{"compound": "Mg4NiO5", "space_group": "R-3m", "system": "temperature: 300", "method": "r2SCAN+U", "remark": "without scattering by spins", "lattice thermal conductivity in its best direction at 300 K by the Boltzmann equation in r2SCAN+U [W/(m K)]": 28.39, "mean lattice thermal conductivity with one isotope of each element at 300 K by the Boltzmann equation in r2SCAN+U [W/(m K)]": 26.08, "lattice thermal conductivity along a at 300 K by the Boltzmann equation in r2SCAN+U [W/(m K)]": 28.39, "lattice thermal conductivity along b at 300 K by the Boltzmann equation in r2SCAN+U [W/(m K)]": 28.39, "lattice thermal conductivity along c at 300 K by the Boltzmann equation in r2SCAN+U [W/(m K)]": 15.61}
{"compound": "RbKNi4Co2O12", "space_group": "C2/m", "system": "temperature: 300", "method": "r2SCAN+U", "lattice thermal conductivity in its best direction at 300 K by the Boltzmann equation in r2SCAN+U [W/(m K)]": 59.72, "mean lattice thermal conductivity with one isotope of each element at 300 K by the Boltzmann equation in r2SCAN+U [W/(m K)]": 40.37, "share of the heat-carrying phonons' scattering that is by four-phonon collisions at 300 K by the Boltzmann equation in r2SCAN+U [%]": 7.4, "free path beyond which half of the heat is carried at 300 K by the Boltzmann equation in r2SCAN+U [nm]": 43.4, "lattice thermal conductivity along a at 300 K by the Boltzmann equation in r2SCAN+U [W/(m K)]": 59.72, "lattice thermal conductivity along b at 300 K by the Boltzmann equation in r2SCAN+U [W/(m K)]": 51.38}
{"compound": "nickel orthosilicate spinel", "system": "temperature: 300, grain: 20", "method": "r2SCAN+U", "remark": "without scattering by spins", "lattice thermal conductivity in its best direction at 300 K by the Boltzmann equation in r2SCAN+U [W/(m K)]": 28.11, "mean lattice thermal conductivity with one isotope of each element at 300 K by the Boltzmann equation in r2SCAN+U [W/(m K)]": 28.86, "lattice thermal conductivity along a at 300 K by the Boltzmann equation in r2SCAN+U [W/(m K)]": 28.11, "lattice thermal conductivity along b at 300 K by the Boltzmann equation in r2SCAN+U [W/(m K)]": 28.11, "lattice thermal conductivity along c at 300 K by the Boltzmann equation in r2SCAN+U [W/(m K)]": 28.11}
{"compound": "cuprous chromite (CuCrO2)", "space_group": "R-3m", "system": "temperature: 300", "method": "r2SCAN+U", "remark": "without scattering by spins", "lattice thermal conductivity in its best direction at 300 K by the Boltzmann equation in r2SCAN+U [W/(m K)]": 73.35, "mean lattice thermal conductivity with one isotope of each element at 300 K by the Boltzmann equation in r2SCAN+U [W/(m K)]": 68.13, "lattice thermal conductivity along a at 300 K by the Boltzmann equation in r2SCAN+U [W/(m K)]": 62.26, "lattice thermal conductivity along b at 300 K by the Boltzmann equation in r2SCAN+U [W/(m K)]": 62.26, "lattice thermal conductivity along c at 300 K by the Boltzmann equation in r2SCAN+U [W/(m K)]": 73.35, "experiment": "thermal conductivity = 5.5 W/(m K) (polycrystal, 300 K)"}
{"compound": "Gd7Mo7O30", "space_group": "R-3", "system": "temperature: 300", "method": "r2SCAN+U", "remark": "without scattering by spins", "lattice thermal conductivity in its best direction at 300 K by the Boltzmann equation in r2SCAN+U [W/(m K)]": 1.63, "mean lattice thermal conductivity with one isotope of each element at 300 K by the Boltzmann equation in r2SCAN+U [W/(m K)]": 1.63, "lattice thermal conductivity along a at 300 K by the Boltzmann equation in r2SCAN+U [W/(m K)]": 1.63, "lattice thermal conductivity along b at 300 K by the Boltzmann equation in r2SCAN+U [W/(m K)]": 1.63, "lattice thermal conductivity along c at 300 K by the Boltzmann equation in r2SCAN+U [W/(m K)]": 1.62}
{"compound": "PtTi3O8", "space_group": "P-42_1m", "system": "temperature: 300", "method": "r2SCAN+U", "lattice thermal conductivity in its best direction at 300 K by the Boltzmann equation in r2SCAN+U [W/(m K)]": 8.59, "mean lattice thermal conductivity with one isotope of each element at 300 K by the Boltzmann equation in r2SCAN+U [W/(m K)]": 6.98, "share of the heat-carrying phonons' scattering that is by four-phonon collisions at 300 K by the Boltzmann equation in r2SCAN+U [%]": 8.1, "free path beyond which half of the heat is carried at 300 K by the Boltzmann equation in r2SCAN+U [nm]": 27.2, "lattice thermal conductivity along a at 300 K by the Boltzmann equation in r2SCAN+U [W/(m K)]": 8.59, "lattice thermal conductivity along b at 300 K by the Boltzmann equation in r2SCAN+U [W/(m K)]": 8.59}
{"compound": "W3O8", "space_group": "P21", "system": "temperature: 300", "method": "r2SCAN+U", "remark": "without scattering by spins", "lattice thermal conductivity in its best direction at 300 K by the Boltzmann equation in r2SCAN+U [W/(m K)]": 0.86, "mean lattice thermal conductivity with one isotope of each element at 300 K by the Boltzmann equation in r2SCAN+U [W/(m K)]": 0.84, "lattice thermal conductivity along a at 300 K by the Boltzmann equation in r2SCAN+U [W/(m K)]": 0.84, "lattice thermal conductivity along b at 300 K by the Boltzmann equation in r2SCAN+U [W/(m K)]": 0.86, "lattice thermal conductivity along c at 300 K by the Boltzmann equation in r2SCAN+U [W/(m K)]": 0.82}
{"compound": "LiAlCr4O8", "space_group": "F-43m", "system": "temperature: 300", "method": "r2SCAN+U", "remark": "without scattering by spins", "lattice thermal conductivity in its best direction at 300 K by the Boltzmann equation in r2SCAN+U [W/(m K)]": 54.42, "mean lattice thermal conductivity with one isotope of each element at 300 K by the Boltzmann equation in r2SCAN+U [W/(m K)]": 55.14, "lattice thermal conductivity along a at 300 K by the Boltzmann equation in r2SCAN+U [W/(m K)]": 54.42, "lattice thermal conductivity along b at 300 K by the Boltzmann equation in r2SCAN+U [W/(m K)]": 54.42, "lattice thermal conductivity along c at 300 K by the Boltzmann equation in r2SCAN+U [W/(m K)]": 54.42}
{"compound": "W3Si2O12", "space_group": "C2/c", "system": "temperature: 300", "method": "r2SCAN+U", "remark": "without scattering by spins", "lattice thermal conductivity in its best direction at 300 K by the Boltzmann equation in r2SCAN+U [W/(m K)]": 1.63, "mean lattice thermal conductivity with one isotope of each element at 300 K by the Boltzmann equation in r2SCAN+U [W/(m K)]": 1.39, "lattice thermal conductivity along a at 300 K by the Boltzmann equation in r2SCAN+U [W/(m K)]": 1.62, "lattice thermal conductivity along b at 300 K by the Boltzmann equation in r2SCAN+U [W/(m K)]": 1.35, "lattice thermal conductivity along c at 300 K by the Boltzmann equation in r2SCAN+U [W/(m K)]": 1.41}
{"compound": "Co3Mn7O11", "space_group": "P2_1", "system": "temperature: 300", "method": "r2SCAN+U", "remark": "without scattering by spins", "lattice thermal conductivity in its best direction at 300 K by the Boltzmann equation in r2SCAN+U [W/(m K)]": 4.21, "mean lattice thermal conductivity with one isotope of each element at 300 K by the Boltzmann equation in r2SCAN+U [W/(m K)]": 3.26, "lattice thermal conductivity along a at 300 K by the Boltzmann equation in r2SCAN+U [W/(m K)]": 2.81, "lattice thermal conductivity along b at 300 K by the Boltzmann equation in r2SCAN+U [W/(m K)]": 4.21, "lattice thermal conductivity along c at 300 K by the Boltzmann equation in r2SCAN+U [W/(m K)]": 2.77}
{"compound": "murdochite (PbCu6O8)", "system": "temperature: 300, grain: 50", "method": "r2SCAN+U", "remark": "without scattering by spins", "lattice thermal conductivity in its best direction at 300 K by the Boltzmann equation in r2SCAN+U [W/(m K)]": 15.47, "mean lattice thermal conductivity with one isotope of each element at 300 K by the Boltzmann equation in r2SCAN+U [W/(m K)]": 15.85, "lattice thermal conductivity along a at 300 K by the Boltzmann equation in r2SCAN+U [W/(m K)]": 15.47, "lattice thermal conductivity along b at 300 K by the Boltzmann equation in r2SCAN+U [W/(m K)]": 15.47, "lattice thermal conductivity along c at 300 K by the Boltzmann equation in r2SCAN+U [W/(m K)]": 15.47}
{"compound": "2H-BaNiO3", "space_group": "P63/mmc", "system": "temperature: 300", "method": "r2SCAN+U+rVV10", "lattice thermal conductivity in its best direction at 300 K by the Boltzmann equation in r2SCAN+U [W/(m K)]": 43.83, "mean lattice thermal conductivity with one isotope of each element at 300 K by the Boltzmann equation in r2SCAN+U [W/(m K)]": 17.53, "share of the heat-carrying phonons' scattering that is by four-phonon collisions at 300 K by the Boltzmann equation in r2SCAN+U [%]": 16.6, "free path beyond which half of the heat is carried at 300 K by the Boltzmann equation in r2SCAN+U [nm]": 19.6, "lattice thermal conductivity along a at 300 K by the Boltzmann equation in r2SCAN+U [W/(m K)]": 2.87, "lattice thermal conductivity along b at 300 K by the Boltzmann equation in r2SCAN+U [W/(m K)]": 2.87}
{"compound": "BeNiO2", "space_group": "P3m1", "system": "temperature: 300, grain: 20", "method": "r2SCAN+U", "remark": "without scattering by spins", "lattice thermal conductivity in its best direction at 300 K by the Boltzmann equation in r2SCAN+U [W/(m K)]": 14.12, "mean lattice thermal conductivity with one isotope of each element at 300 K by the Boltzmann equation in r2SCAN+U [W/(m K)]": 13.94, "lattice thermal conductivity along a at 300 K by the Boltzmann equation in r2SCAN+U [W/(m K)]": 14.12, "lattice thermal conductivity along b at 300 K by the Boltzmann equation in r2SCAN+U [W/(m K)]": 14.12, "lattice thermal conductivity along c at 300 K by the Boltzmann equation in r2SCAN+U [W/(m K)]": 12.37}
{"compound": "Hg2Ni3O8", "space_group": "C2/m", "system": "temperature: 300", "method": "r2SCAN+U", "lattice thermal conductivity in its best direction at 300 K by the Boltzmann equation in r2SCAN+U [W/(m K)]": 8.91, "mean lattice thermal conductivity with one isotope of each element at 300 K by the Boltzmann equation in r2SCAN+U [W/(m K)]": 6.63, "share of the heat-carrying phonons' scattering that is by four-phonon collisions at 300 K by the Boltzmann equation in r2SCAN+U [%]": 5.3, "free path beyond which half of the heat is carried at 300 K by the Boltzmann equation in r2SCAN+U [nm]": 27.6, "lattice thermal conductivity along a at 300 K by the Boltzmann equation in r2SCAN+U [W/(m K)]": 5.53, "lattice thermal conductivity along b at 300 K by the Boltzmann equation in r2SCAN+U [W/(m K)]": 6.00}
{"compound": "LiNi3AlO8", "space_group": "R-3m", "system": "temperature: 300", "method": "r2SCAN+U", "lattice thermal conductivity in its best direction at 300 K by the Boltzmann equation in r2SCAN+U [W/(m K)]": 34.93, "mean lattice thermal conductivity with one isotope of each element at 300 K by the Boltzmann equation in r2SCAN+U [W/(m K)]": 33.81, "share of the heat-carrying phonons' scattering that is by four-phonon collisions at 300 K by the Boltzmann equation in r2SCAN+U [%]": 4.6, "free path beyond which half of the heat is carried at 300 K by the Boltzmann equation in r2SCAN+U [nm]": 99.5, "lattice thermal conductivity along a at 300 K by the Boltzmann equation in r2SCAN+U [W/(m K)]": 34.93, "lattice thermal conductivity along b at 300 K by the Boltzmann equation in r2SCAN+U [W/(m K)]": 34.93}
{"compound": "NiCoO2", "space_group": "R-3m", "system": "temperature: 300, grain: 20", "method": "r2SCAN+U", "remark": "without scattering by spins", "lattice thermal conductivity in its best direction at 300 K by the Boltzmann equation in r2SCAN+U [W/(m K)]": 26.79, "mean lattice thermal conductivity with one isotope of each element at 300 K by the Boltzmann equation in r2SCAN+U [W/(m K)]": 24.66, "lattice thermal conductivity along a at 300 K by the Boltzmann equation in r2SCAN+U [W/(m K)]": 23.00, "lattice thermal conductivity along b at 300 K by the Boltzmann equation in r2SCAN+U [W/(m K)]": 23.00, "lattice thermal conductivity along c at 300 K by the Boltzmann equation in r2SCAN+U [W/(m K)]": 26.79}
{"compound": "NiCr2GeO6", "space_group": "R3", "system": "temperature: 300", "method": "r2SCAN+U", "remark": "without scattering by spins", "lattice thermal conductivity in its best direction at 300 K by the Boltzmann equation in r2SCAN+U [W/(m K)]": 23.98, "mean lattice thermal conductivity with one isotope of each element at 300 K by the Boltzmann equation in r2SCAN+U [W/(m K)]": 24.27, "lattice thermal conductivity along a at 300 K by the Boltzmann equation in r2SCAN+U [W/(m K)]": 23.61, "lattice thermal conductivity along b at 300 K by the Boltzmann equation in r2SCAN+U [W/(m K)]": 23.61, "lattice thermal conductivity along c at 300 K by the Boltzmann equation in r2SCAN+U [W/(m K)]": 23.98}
{"compound": "HfMoO4", "space_group": "C2/m", "system": "temperature: 300", "method": "r2SCAN+U", "remark": "without scattering by spins", "lattice thermal conductivity in its best direction at 300 K by the Boltzmann equation in r2SCAN+U [W/(m K)]": 35.45, "mean lattice thermal conductivity with one isotope of each element at 300 K by the Boltzmann equation in r2SCAN+U [W/(m K)]": 24.74, "lattice thermal conductivity along a at 300 K by the Boltzmann equation in r2SCAN+U [W/(m K)]": 17.53, "lattice thermal conductivity along b at 300 K by the Boltzmann equation in r2SCAN+U [W/(m K)]": 20.21, "lattice thermal conductivity along c at 300 K by the Boltzmann equation in r2SCAN+U [W/(m K)]": 35.01}
{"compound": "vanadium(II) fluoride (VF2)", "space_group": "Pmn2_1", "system": "temperature: 300", "method": "r2SCAN+U", "remark": "without scattering by spins", "lattice thermal conductivity in its best direction at 300 K by the Boltzmann equation in r2SCAN+U [W/(m K)]": 14.44, "mean lattice thermal conductivity with one isotope of each element at 300 K by the Boltzmann equation in r2SCAN+U [W/(m K)]": 7.71, "lattice thermal conductivity along a at 300 K by the Boltzmann equation in r2SCAN+U [W/(m K)]": 14.44, "lattice thermal conductivity along b at 300 K by the Boltzmann equation in r2SCAN+U [W/(m K)]": 3.34, "lattice thermal conductivity along c at 300 K by the Boltzmann equation in r2SCAN+U [W/(m K)]": 5.33}
{"compound": "TiTaVO6", "space_group": "P42nm", "system": "temperature: 300", "method": "r2SCAN+U", "remark": "without scattering by spins", "lattice thermal conductivity in its best direction at 300 K by the Boltzmann equation in r2SCAN+U [W/(m K)]": 5.33, "mean lattice thermal conductivity with one isotope of each element at 300 K by the Boltzmann equation in r2SCAN+U [W/(m K)]": 4.98, "lattice thermal conductivity along a at 300 K by the Boltzmann equation in r2SCAN+U [W/(m K)]": 4.78, "lattice thermal conductivity along b at 300 K by the Boltzmann equation in r2SCAN+U [W/(m K)]": 4.78, "lattice thermal conductivity along c at 300 K by the Boltzmann equation in r2SCAN+U [W/(m K)]": 5.33}
{"compound": "Pt2TiO6", "space_group": "P42/mnm", "system": "temperature: 300", "method": "r2SCAN+U", "lattice thermal conductivity in its best direction at 300 K by the Boltzmann equation in r2SCAN+U [W/(m K)]": 36.24, "mean lattice thermal conductivity with one isotope of each element at 300 K by the Boltzmann equation in r2SCAN+U [W/(m K)]": 30.15, "share of the heat-carrying phonons' scattering that is by four-phonon collisions at 300 K by the Boltzmann equation in r2SCAN+U [%]": 3.8, "free path beyond which half of the heat is carried at 300 K by the Boltzmann equation in r2SCAN+U [nm]": 85.3, "lattice thermal conductivity along a at 300 K by the Boltzmann equation in r2SCAN+U [W/(m K)]": 26.64, "lattice thermal conductivity along b at 300 K by the Boltzmann equation in r2SCAN+U [W/(m K)]": 26.64}
{"compound": "ZnNi3O4", "space_group": "Pm-3m", "system": "temperature: 300, grain: 20", "method": "r2SCAN+U", "remark": "without scattering by spins", "lattice thermal conductivity in its best direction at 300 K by the Boltzmann equation in r2SCAN+U [W/(m K)]": 28.56, "mean lattice thermal conductivity with one isotope of each element at 300 K by the Boltzmann equation in r2SCAN+U [W/(m K)]": 29.23, "lattice thermal conductivity along a at 300 K by the Boltzmann equation in r2SCAN+U [W/(m K)]": 28.56, "lattice thermal conductivity along b at 300 K by the Boltzmann equation in r2SCAN+U [W/(m K)]": 28.56, "lattice thermal conductivity along c at 300 K by the Boltzmann equation in r2SCAN+U [W/(m K)]": 28.56}
{"compound": "NiHfO3", "space_group": "R3c", "system": "temperature: 300", "method": "r2SCAN+U", "remark": "without scattering by spins", "lattice thermal conductivity in its best direction at 300 K by the Boltzmann equation in r2SCAN+U [W/(m K)]": 15.62, "mean lattice thermal conductivity with one isotope of each element at 300 K by the Boltzmann equation in r2SCAN+U [W/(m K)]": 13.71, "lattice thermal conductivity along a at 300 K by the Boltzmann equation in r2SCAN+U [W/(m K)]": 12.60, "lattice thermal conductivity along b at 300 K by the Boltzmann equation in r2SCAN+U [W/(m K)]": 12.60, "lattice thermal conductivity along c at 300 K by the Boltzmann equation in r2SCAN+U [W/(m K)]": 15.62}
{"compound": "ilmenite-type ZnMnO3", "system": "temperature: 300", "method": "r2SCAN+U", "remark": "without scattering by spins", "lattice thermal conductivity in its best direction at 300 K by the Boltzmann equation in r2SCAN+U [W/(m K)]": 12.37, "mean lattice thermal conductivity with one isotope of each element at 300 K by the Boltzmann equation in r2SCAN+U [W/(m K)]": 11.05, "lattice thermal conductivity along a at 300 K by the Boltzmann equation in r2SCAN+U [W/(m K)]": 12.37, "lattice thermal conductivity along b at 300 K by the Boltzmann equation in r2SCAN+U [W/(m K)]": 12.37, "lattice thermal conductivity along c at 300 K by the Boltzmann equation in r2SCAN+U [W/(m K)]": 7.92}